Computed values

Formula	Symmetry	Case	Functional	Remark	Magnetic moment [μB/atom]	observed
(001) CuZn<sub>2</sub>As<sub>2</sub>O<sub>8</sub> surface	No. 2	12.6 Å film	r2SCAN+D3(BJ)	-	0.08	-
L10 NiPt	No. 123	-	GGA-PBEsol	-	0.55	Ni0.5Pt0.5 (alloy, Fm-3m): saturation moment per atom = 0.22 μB (average moment per atom)
HfVO4	Cmmm	(010) surface, 10.0 Å film	GGA-PBE	doubtful	0.17	-
(001) Pt<sub>2</sub>Ni<sub>3</sub> surface	No. 12	4.2 Å film	GGA-PBE	-	0.68	-
hcp Co	P63/mmc	(0001) surface, 4.0 Å film	GGA-PBEsol	-	1.68	-
(110) inverse Heusler Mn<sub>2</sub>RuSi surface	No. 216	8.1 Å film	GGA-PBEsol	doubtful	0.89	-
(11-20) NiCu surface	No. 187	4.9 Å film	r2SCAN meta-GGA	-	0.31	-
manganosite (manganese(II) oxide)	-	(110)-oriented surface, 4.7 Å film	GGA-PBE	not the ground state	2.31	-
(001) CoCu<sub>3</sub> surface	No. 15	3.5 Å film	GGA-PBEsol	-	0.46	-
(001) NiFe surface	No. 51	4.3 Å film	GGA-PBEsol	-	1.78	-
HfVTe<sub>4</sub>	No. 10	2D form, 2 layers	GGA-PBE	-	0.23	-
VCo2Sn	Fm-3m	(110) surface, 6.4 Å film	RPBE	-	0.41	-
(100) CuMnAs surface	No. 129	7.1 Å film	GGA-PBE	not the ground state	1.04	-
HfVSe<sub>4</sub>	No. 10	2D form, 2 layers	r2SCAN+rVV10	-	0.19	-
Ni	Fm-3m	(001) surface, 5.2 Å film	GGA-PBE	-	0.71	-
nickel gallium sulfide (NiGa<sub>2</sub>S<sub>4</sub>)	No. 164	-	LDA (VWN)+U	not the ground state	0.29	-